Simulation summary

NaAlSbH in R3m, rhombohedral | DFT (PBEsol) | atomic volume: 23.1 Å³/atom
In5Ga2P5As2 in R3m, rhombohedral | hybrid DFT (HSE06) | atomic volume: 24.9 Å³/atom
intermetallic CaAgBi in F-43m, cubic | vdW-DF-cx | atomic volume: 27.0 Å³/atom
BFCl2 in Cmcm | PET-OMat-S+D3(BJ) (machine-learned potential) | atomic volume: 23.0 Å³/atom
lithium orthophosphate in I-42m, tetragonal | DFT (r2SCAN) | atomic volume: 9.6 Å³/atom [experiment: Li3PO4 (Pnma): volume = 9.93 Å³/atom (diffraction)]
TaMoSe3Te in P3m1, trigonal | optB88-vdW | atomic volume: 23.5 Å³/atom
NbSi2C3 in I-4m2 | MS-B86bl | atomic volume: 11.8 Å³/atom
intermetallic TiMo7 in P4/mmm, tetragonal, -2% (001) biaxial strain | r²SCAN+rVV10 | atomic volume: 15.1 Å³/atom